Formula & Symmetry & Case & Method & Remark & Result & experimental value \\
\hline
V$_{6}$O & P$\bar{3}$1m & on the lattice of Fe6O & HSE06 & - & calculated band gap 0.00 eV & - \\
C$_{14}$H$_{24}$N$_{2}$NiO$_{15}$P$_{4}$ & C2/c & at 1.5 GPa & LDA & - & net magnetic moment 0.03 μB/atom & - \\
Ba$_{6}$Tc$_{2}$N$_{6}$O & R$\bar{3}$ & - & PBEsol & without LO-TO splitting & highest zone-center phonon frequency 819 cm-1 & - \\
ZnP$_{2}$ & R3m & - & r2SCAN & - & volume 15.9 Å³/atom & ZnP2 (P43212): volume 19.82 Å³/atom (diffraction) \\